DFT results

We ran MACE-MPA-0 (machine-learned potential) on Sr2Zn3 (Immm) and found that its Hill shear modulus is 14.59 GPa, its E_Hill is 37.27 GPa, its isotropic Poisson ratio (VRH) is 0.277, its longitudinal sound velocity v_l (polycrystalline) is 3.219 km s⁻¹, its shear sound speed (polycrystalline) is 1.787 km s⁻¹ and its elastic Debye temperature θ_D is 197.5 K.

When Rb2KPdCl2F4 (I4/m) is calculated with r2SCAN meta-GGA, the formation energy per atom is -2.1 eV atom⁻¹.

When MgAu2ZnGa (P3m1) is calculated with r2SCAN meta-GGA (remark: without LO-TO splitting), the ω_max(Γ) is 273 cm⁻¹.

When BeZn3Te4 (P-43m) (biaxially strained by +1.5% in the (001) plane) is calculated with MACE-MPA-0 (machine-learned potential), the volume is 28 Å3/atom.

We ran r2SCAN meta-GGA on RbScTe2 (P-3m1) and found that its reciprocal of the direction-averaged inverse hole effective mass is 0.317 m_e.

We ran HSE06 hybrid DFT on ordered AlP0.5Sb0.5 (Pmc2_1) (biaxially strained by -0.5% in the (001) plane) and found that its computed minimum direct energy gap is 1.462 eV.

We ran HSEsol on CuScSi2O6 (R32) and found that its computed minimum direct energy gap is 3.258 eV.

We ran PET-OMat-S (machine-learned potential) on Ag2RbPS4 (I-42m) and found that its lowest zone-centre optic mode frequency (negative when imaginary) is 19.10 cm⁻¹.

We ran DD-r2SCANH on CaSWO6 (P3) and found that its computed minimum direct energy gap is 5.780 eV.

When white tin (tin) (-3.6% uniaxial deformation along [100], cell otherwise fixed) is calculated with HSE06 hybrid DFT, the average DOS within approximately ±0.2 eV of the Fermi level is 0.387 states/eV per atom, the average Fermi velocity is 14.86 10⁵ m/s and the longitudinal stress in uniaxial tension (+) or compression (−) is -3.178 GPa.

We ran rev-vdW-DF2 on 1T-niobium ditelluride (-1.5% uniaxial deformation along [1-100], cell otherwise fixed) (remark: without LO-TO splitting) and found that its ω_max(Γ) is 255 cm⁻¹. In the lab, unstrained NbTe2 (monoclinic distorted 1T, C2/m) shows a highest zone-centre phonon of 254.1 cm⁻¹ (Raman spectroscopy).

When tricobalt nitride (Co3N) (P6_322) (under biaxial strain of -2.25% in the (11-20) plane, other dimensions fixed) is calculated with DFT (PBEsol), the nearest-neighbor distance averaged over all atoms is 1.821 Å, the shortest N–neighbor distance in the first coordination shell is 1.820 Å and the first-shell N bond distance (max.) is 1.832 Å.

When Ga5AlN5As (P3m1) is calculated with DFT (PBEsol), the volume is 13 Å3/atom.

When MgTa2Sn (P4/mmm) is calculated with optB86b-vdW, the computed band gap is 0.0 eV.

When MgScB4 (Pmma) (superlattice with 2/2 periodicity) is calculated with PET-MAD-S 1.6 (machine-learned potential), the volume is 10 Å3/atom.

When Ti2MoPd (P4/mmm) is calculated with DFT-LDA, the volume is 15 Å3/atom.

We ran DFT (PBEsol) on calcium trisulfide (CaS3) (Aea2) (biaxially strained by -0.75% in the (001) plane) and found that its computed minimum direct energy gap is 0.682 eV.

We ran DFT (PBEsol) on MgRuIrAl (F-43m) and found that its volume is 14 Å3/atom.

When Pt3Pd3Ge2Si (Amm2) is calculated with OFR2, the formation energy per atom is -0.5 eV atom⁻¹.

We ran HSE06 hybrid DFT on BaLaCuS4 (I4mm) and found that its bulk modulus K is 71 GPa.

We ran DFT-LDA on Zr6AgGa (Pm-3) and found that its average DOS within approximately ±0.2 eV of the Fermi level is 0.957 states/eV per atom.

When ZrRuTe (F-43m) is calculated with revTPSS, the reciprocal of the direction-averaged inverse hole effective mass is 0.705 m_e.

We ran DFT (PBEsol) on SrAl2Te4 (Cccm) and found that its bulk modulus K is 27 GPa.

When copper niobate (CuNb2O6) (P-1) is calculated with r2SCAN meta-GGA (remark: not the ground state), the volume is 12 Å3/atom. Experimentally, CuNb2O6 (Pbcn) has a volume of 11.26 Å³/atom (diffraction).

When HfNbVN3 (Cm) is calculated with r2SCAN meta-GGA, the formation energy per atom is -1.3 eV atom⁻¹.

When Hf2Ge (I4/mcm) (under biaxial strain of -3% in the (001) plane, other dimensions fixed) is calculated with HISS, the lowest zone-centre optic mode frequency (negative when imaginary) is 98.89 cm⁻¹.

We ran r2SCAN meta-GGA on K2PdO2 (Cmc2_1) and found that its computed band gap is 1.8 eV.

We ran r2SCAN meta-GGA on V7Al (Cmmm) and found that its average DOS within approximately ±0.2 eV of the Fermi level is 1.212 states/eV per atom.

When RbGaAsH (P3m1) is calculated with DFT (PBEsol), the volume is 22 Å3/atom.

When Cu2CdSiSTe2Se (Cm) is calculated with PET-OMat-S (machine-learned potential), the formation energy per atom is -0.3 eV atom⁻¹.

We ran HSE06+D3 on GaBr2I (P-1) (at 6 GPa) and found that its computed band gap is 3.2 eV.

When Na2PdH6 (Fm-3m) (+1% [001] uniaxial strain) is calculated with r2SCAN+D3(BJ), the volume is 10 Å3/atom.